Calculated properties

- L10 iron platinum, uniaxial strain ε = +3% along [100]: r2SCAN lattice constant c 3.666 Å, density 14.78 g/cm³, mean distance to the nearest neighbour 2.684 Å, shortest distance from Fe to its first shell of neighbours 2.684 Å, longest distance from Fe to its first shell of neighbours 2.812 Å, mean transverse strain -0.831 % [experiment: unstrained FePt (P4/mmm): a = 2.722, c = 3.7 Å (diffraction); unstrained FePt (tetraferroplatinum, P4/mmm): density = 15.07 g/cm³]
- chalcopyrite MgSiP2 (space group I-42d), +2% uniaxial strain along [100]: r2SCAN lattice constant c 10.04 Å, density 2.274 g/cm³, mean distance to the nearest neighbour 2.326 Å, shortest distance from Si to its first shell of neighbours 2.249 Å, longest distance from Si to its first shell of neighbours 2.255 Å, mean transverse strain -0.751 % [experiment: unstrained MgSiP2 (I-42d): a = 5.72, c = 10.11 Å; unstrained MgSiP2 (chalcopyrite, I-42d): density = 2.296 g/cm³ (X-ray)]
- Ag2KSbSe4 (space group I-42m, no. 121), biaxially strained by +1% in the (100) plane: r2SCAN lattice constant c 9.103 Å, density 4.926 g/cm³, mean distance to the nearest neighbour 2.626 Å, shortest distance from K to its first shell of neighbours 3.360 Å, longest distance from K to its first shell of neighbours 3.360 Å, strain normal to the (100) plane -0.994 %
- chalcopyrite beryllium silicon nitride, biaxially strained by -1.5% in the (100) plane: r2SCAN lattice constant c 7.998 Å, density 3.303 g/cm³, mean distance to the nearest neighbour 1.739 Å, shortest distance from Si to its first shell of neighbours 1.733 Å, longest distance from Si to its first shell of neighbours 1.734 Å, strain normal to the (100) plane 1.165 % [experiment: unstrained BeSiN2 (wurtzite, P63mc): density = 3.24 g/cm³ (X-ray density)]
- elemental nitrogen (space group P63/mmc, no. 194), external pressure of 1.5 GPa: HSE06+D3 (remark: doubtful: two programs disagree under rVV10) lattice constant c 7.041 Å, shortest distance from N to its first shell of neighbours 1.102 Å, longest distance from N to its first shell of neighbours 1.102 Å, change in volume -18.38 % [experiment: N2 (P63/mmc) at ambient pressure: a = 4.05, c = 6.604 Å (45 K)]
- Mg-Zr-In compound Mg2ZrIn (space group P4/mmm, no. 123): r2SCAN (remark: doubtful) lattice constant c 8.409 Å
- bismuth gallium fluoride BiGaF6 (space group R-3, no. 148), biaxially strained by +0.5% in the (11-20) plane: HSE06 lattice constant c 14.46 Å, density 4.898 g/cm³, mean distance to the nearest neighbour 1.943 Å, shortest distance from Bi to its first shell of neighbours 2.266 Å, longest distance from Bi to its first shell of neighbours 2.267 Å, strain normal to the (11-20) plane -0.036 %
- cadmium carbodiimide (space group R-3m, no. 166), biaxially strained by +1.6% in the (11-20) plane: HSE06 lattice constant c 14.76 Å, density 4.648 g/cm³, mean distance to the nearest neighbour 1.518 Å, shortest distance from N to its first shell of neighbours 1.228 Å, longest distance from N to its first shell of neighbours 1.228 Å, strain normal to the (11-20) plane -1.719 % [experiment: unstrained CdCN2 (R-3m): a = 3.532, c = 14.555 Å (diffraction)]